Computed values

[DFT (r2SCAN)] beta-trisilicon tetranitride [No. 176], started as P63: total-energy difference E − E_P63/m = 0.02 meV per atom
[DFT-PBE] ordered Ti0.25Zr0.75N [No. 139]: formation energy = -1.71 eV atom⁻¹
[PBEsol+SOC] ZrSiC2 [No. 160], +1.5% uniaxial strain along [0001]: hole effective mass mh* harmonically averaged over directions = 0.720 m_0
[PET-OMat-S (machine-learned potential)] ZnCa2N2 [No. 139]: average volume per atom = 16.4 Å³ per atom [experiment: volume = 16.26 Å³/atom (diffraction)]